Simulation summary

At the GGA-PBEsol level, a neutral vacant La site in trigonal GaLaMg in P31m (27-atom cell) shows an average displacement of first-nearest-neighbor atoms away from the defect site of -0.021 Å and a largest host-atom relaxation distance of 0.162 Å. At the GGA-PBEsol level, monoclinic Zn5CdS4TeSe in Cm shows a ΔE_mix vs. Cm CdZn5S4Te2 and Cm CdZn5S4Se2 of -1.841 meV/atom. According to PBE+D3(BJ), triclinic Ga6InAlP4As4 in P1 has a hole effective mass (harmonic mean over directions) of 0.142 m₀ and a ΔE_mix vs. Cm InGa3P2As2 and Cm AlGa3P2As2 of 1.117 meV/atom. At the HSE level, rhombohedral RuMgO3 in R3c shows a largest atomic spin magnetic moment of 1.530 Bohr magnetons. According to GGA-PBE, a neutral vacant O site in rutile GeO2 in P4_2/mnm (24-atom cell, O-rich) has an E_form of 4.32 eV. At the GGA-PBE level, the (10-10) surface of delafossite PdCoO2 in R-3m (5.0 Å film) shows an electronic density of states near the Fermi level (within about 0.2 eV) of 0.808 states/eV per atom. In experiments on bulk Ta2O5 (phase not stated), the band gap is 3.9 eV. At the HSE06@PBE level, the (010) surface of Ta2O5 in Cmmm (6.5 Å film) shows a calculated energy band gap of 3.79 eV. According to PBE+D3(BJ), rhombohedral ordered InSe0.5S0.5 in R3m has an atomic volume of 27.7 Å³ per atom. According to GGA-PBE, the (110) face of tetragonal NiCuFe2 in P4/mmm (7.1 Å film) has a net spin moment of 1.56 μB/atom. Experiment gives Al2LaGe2 (P-3m1) a = 4.297, c = 7.013 Å (diffraction). At the GGA-PBE level, trigonal Al2LaGe2 in P-3m1 shows a lattice parameter along the a axis of 4.337 Å and a c lattice constant of 7.012 Å. According to GGA-PBE, the (10-10) face of trigonal Ga5InP3As3 in P31m (18.1 Å film) has a VBM depth below vacuum of 4.95 eV. According to DFT-LDA, the (100) surface of HfO2 in P42/nmc (7.1 Å film) (remark: doubtful: it includes the strain energy of another functional's geometry) has a γ_surf of 1.44 J/m2. At the PET-OMat-S (machine-learned potential) level, Cd6SeS2Te3 in P31m shows a bulk elastic modulus of 41 GPa. According to MACE-MPA-0 (machine-learned potential), rhombohedral AlInO3 in R3c has a G_VRH of 91.25 GPa, an E_VRH of 231.6 GPa, an elastic stiffness constant C11 of 344.3 GPa, an elastic stiffness constant C12 of 148.2 GPa, an elastic stiffness constant C13 of 84.69 GPa and an elastic stiffness constant C33 of 231.5 GPa. According to r²SCAN+rVV10, monoclinic WTaCN in Cm (remark: doubtful: it includes the strain energy of another functional's geometry) has a formation enthalpy of -0.74 eV/atom. According to PBEsol+D3(BJ)-ATM, zinc-blende GaN in F-43m has a frequency of the highest optical mode at Γ in the computed cell of 681.5 cm⁻¹.